Compound & Space group & System & expt. & Theory & Remark & Result \\
\hline
lithium aluminium oxide & P4₁2₁2, No. 92 & - & formation enthalpy -1190 kJ/mol (298 K, Kubaschewski's thermochemical tables) & MS2 & - & E_f -2.8 eV/atom \\
rutile magnesium difluoride & - & - & - & BLYP & the highest of several in any direction & Γ-point LO phonon wavenumber 584 cm⁻¹ \\
lithium fluoride & - & - & formation enthalpy -616 kJ/mol (298 K) & vdW-DF-cx & - & E_f -3.0 eV/atom \\
defect chalcopyrite mercury selenogallate & - & on the r2SCAN+rVV10 structure & band gap 1.8 eV (powder, 295 K, diffuse reflectance) & r2SCAN0 & - & calculated E_gap 2.8 eV \\
potassium triniobate & Cmcm, No. 63 & - & - & PBE+D3 & - & highest vibrational frequency at Γ including longitudinal-transverse optical splitting 978 cm⁻¹ \\
RbTi₂(PO₄)₃ & R3̄c, No. 167 & - & bulk modulus 104 GPa (R-3c, single crystal, high-pressure single-crystal XRD) & revPBE+D3 & - & bulk modulus 111 GPa \\
LaNiO₂ & P4/mmm, No. 123 & - & - & r2SCAN+rVV10 & in its own antiferromagnetic order & magnetization M 0.0 μB/atom \\
Lu₅Ge₃ & P6₃/mcm, No. 193 & - & formation enthalpy -744.8 kJ/mol (298.15 K) & HSE06+D3 & - & E_f -1.0 eV/atom \\
cubic strontium difluoride & - & - & formation enthalpy -1216.3 kJ/mol (298 K) & r2SCAN meta-GGA & - & E_f -4.2 eV/atom \\
manganese tetraboride & P2₁/c, No. 14 & - & - & BEEF-vdW & - & E_f -0.3 eV/atom \\
boron trisulfide-I & - & - & - & PBE0 & - & calculated minimum vertical gap between the valence and conduction bands 4.24 eV \\
zinc-blende BP & F-43m & - & zone-centre TO phonon 24.6 THz & vdW-DF2 & - & zone-center transverse-optic mode frequency ωTO 772 cm⁻¹ \\